{"compound": "Hg1 Se1 Te1 Zn1", "space_group": "P3m1", "system": "(11-20) surface plane, 4.3 Å thick", "method": "HSE06+D3(BJ)", "calculated energy band gap [eV]": 2.78}
{"compound": "N2 O1 Si2", "system": "(110) slab, approximately 14 Å thick, with Sb on the outermost N sites", "method": "HSE06@PBE", "calculated energy band gap [eV]": 1.23}
{"compound": "Cd2 Ni3 Sn2", "space_group": "C2/m", "system": "(110) surface plane, 3.9 Å thick", "method": "DFT-LDA", "calculated energy band gap [eV]": 0.00}
{"compound": "Mg4SiGe", "space_group": "R-3m", "system": "(11-20) surface, 4.5 Å film", "method": "DFT (PBE)", "calculated energy band gap [eV]": 0.42}
{"compound": "B1 N1", "space_group": "P-6m2", "system": "atomically thin sheet, 4 monolayers", "method": "rev-vdW-DF2", "calculated energy band gap [eV]": 4.30, "measured": "B1 N1 (P-6m2): optical gap 5.83 eV (film, 1 layer, UV-vis absorption)"}
{"compound": "Co3 Ge2 Si1 Ta3", "space_group": "P-62m", "method": "DFT (PBEsol)", "calculated energy band gap [eV]": 0.00}
{"compound": "ZrTiCS", "space_group": "R3m", "system": "(11-20) surface, 5.0 Å film", "method": "DFT (PBE)", "calculated energy band gap [eV]": 0.00}
{"compound": "As1 In1", "system": "(110) slab, roughly 11 angstroms thick", "method": "DFT-LDA", "calculated energy band gap [eV]": 0.52}
{"compound": "BP", "space_group": "P63/mmc", "system": "sheet, 3 layers", "method": "DFT-LDA", "remark": "doubtful: the gap is so narrow that the bands may be crossed or inverted", "calculated energy band gap [eV]": 0.03, "measured": "bulk BP (F-43m): band gap 2.1 eV (indirect)"}
{"compound": "Hf1 O8 Zr3", "space_group": "C2/m", "method": "DFT (PBEsol)", "calculated energy band gap [eV]": 3.65}
{"compound": "Cs2 F1 N1", "space_group": "Imm2", "system": "(100) surface plane, 5.6 Å thick", "method": "DFT (PBEsol)", "calculated energy band gap [eV]": 0.00}
{"compound": "Ga1 In3 Sb4", "space_group": "Cm", "system": "(010) surface plane, 11.6 Å thick", "method": "DFT-LDA", "calculated energy band gap [eV]": 0.42}
{"compound": "MgO", "space_group": "Fm-3m", "system": "(001) surface, 10.5 Å film", "method": "PBE0@PBE", "calculated energy band gap [eV]": 5.91, "measured": "bulk MgO (Fm-3m): band gap 7.8 eV"}
{"compound": "S2 Se2 Sn1 Zr1", "space_group": "Pm", "system": "atomically thin sheet, 1L", "method": "HSE06 hybrid DFT", "calculated energy band gap [eV]": 0.64}
{"compound": "Mo3 S8 W1", "space_group": "Pm", "system": "atomically thin sheet, 1L", "method": "HSE06@PBE", "calculated energy band gap [eV]": 2.41}
{"compound": "L12 LaPb3", "space_group": "Pm-3m", "method": "WC", "calculated energy band gap [eV]": 0.00, "measured": "band gap 0 eV (Cu3Au type, a metal, no gap)"}
{"compound": "RbSrCO3F", "space_group": "P-6m2", "system": "(11-20) surface, 7.9 Å film", "method": "HSE06 hybrid DFT", "calculated energy band gap [eV]": 4.97}
{"compound": "Ba2HfZrS3O3", "space_group": "Cmmm", "method": "HSE06@PBE", "calculated energy band gap [eV]": 2.42}
{"compound": "C14 TiFe2", "system": "(10-10) surface plane, 11.9 Å thick", "method": "DFT-LDA", "calculated energy band gap [eV]": 0.00}
{"compound": "chalcopyrite CdSnAs2", "space_group": "I-42d", "system": "(110) surface plane, 8.6 Å thick", "method": "DFT (PBEsol)", "calculated energy band gap [eV]": 0.60, "measured": "bulk CdSnAs2 (I-42d): band gap 0.26 eV"}
{"compound": "C2 Ge1 Si3", "space_group": "Cc", "method": "HSEsol", "remark": "doubtful: the step to a band edge, which was taken from another method's bands, may not hold here", "calculated energy band gap [eV]": 0.72}
{"compound": "InGaAlP3", "space_group": "Cm", "system": "(010) surface, 6.0 Å film", "method": "PBE0@PBE", "calculated energy band gap [eV]": 2.02}
{"compound": "Hf2 S1 Se3", "space_group": "P-3m1", "system": "atomically thin sheet, 1L", "method": "HSE06@PBE", "calculated energy band gap [eV]": 1.50, "measured": "bulk Hf2 S1 Se3 (alloy, P-3m1): band gap 1.35 eV (300 K, optical absorption edge)"}
{"compound": "tetragonal AgInSe2", "system": "(110) surface plane, 8.6 Å thick", "method": "PBE+D3", "calculated energy band gap [eV]": 1.23, "measured": "bulk AgInSe2 (chalcopyrite, I-42d): band gap 1.24 eV (300 K)"}
{"compound": "TiO2(B)", "space_group": "C2/m", "system": "(100) surface plane, 11.6 Å thick", "method": "revPBE", "calculated energy band gap [eV]": 2.87, "measured": "TiO2 (TiO2 (B), C2/m): band gap 3.0 eV (n-type)"}
{"compound": "hexagonal GaN", "system": "(10-10) surface plane, 5.5 Å thick", "method": "DFT (PBEsol)", "calculated energy band gap [eV]": 1.93, "measured": "bulk GaN (hexagonal, P63mc): band gap 3.5 eV (0 K)"}
{"compound": "TiSe", "space_group": "Pnma", "system": "(001) surface, 6.3 Å film", "method": "DFT (PBE)", "calculated energy band gap [eV]": 0.00}
{"compound": "AgTaS3", "space_group": "Cmcm", "method": "DFT (PBEsol)", "calculated energy band gap [eV]": 0.00}
{"compound": "F4 Sn1", "space_group": "I4/mmm", "system": "atomically thin sheet, 2 monolayers", "method": "r2SCAN+rVV10", "calculated energy band gap [eV]": 4.67}
{"compound": "O4 Si1 Sn1", "space_group": "Pmn21", "system": "(100) surface plane, 8.9 Å thick", "method": "HSE06@PBE", "calculated energy band gap [eV]": 2.23}
{"compound": "Nb1 S4 V1", "space_group": "Cmmm", "system": "(100) surface plane, 16.4 Å thick", "method": "DFT (PBEsol)", "calculated energy band gap [eV]": 0.00}
{"compound": "Na3In2CoO6", "space_group": "C2/m", "method": "HSE06 hybrid DFT", "calculated energy band gap [eV]": 4.05}